Computed values

Formula, Symmetry, System, Method, Remark, Volume [Å^3/atom], expt.
orthorhombic In₂Se, "Fmm2, #42", pressurized to 1.5 GPa, PET-OMat-S (machine-learned potential), -, 27.7, -
orthorhombic VOBr₂, "Immm, #71", spin polarization neglected, rev-vdW-DF2, -, 20.2, -
trigonal CoPd₃Sn₄, "P-3m1, #164", -, GGA-PBEsol, -, 18.9, -
Ti6Ga2C, Fm-3m, -, MACE-MPA-0 (machine-learned potential), -, 15.0, -
rock-salt ScP, -, -, GGA-PBEsol, -, 18.1, volume = 18.74 Å³/atom (diffraction)
triclinic Cd₂Zn₂Hg₂S₃Se₃, "P1, #1", "P1 ordering, 75% unlike pairs", GGA-PBEsol, -, 24.6, -
trigonal BaMgAg₂Nb₂O₈, "P-3, #147", -, GGA-PBEsol, -, 14.3, -
monoclinic Ba₆SSe₃Te₂, "C2/m, #12", -, GGA-PBEsol, -, 36.9, -
Mg4SiGeO8, F-43m, -, HSE, -, 9.7, -
triclinic C₁₆H₄F₆P₂Se₂, "P-1, #2", pressurized to 3 GPa, r2SCAN+D3(BJ), doubtful: the cell isn't fully relaxed, 11.0, -
tetragonal Sr₂NiO₃Br, "P4/nmm, #129", -, r2SCAN+rVV10, -, 16.1, -
Sr4NbSb3O14, Cm, -, r²SCAN, -, 14.0, -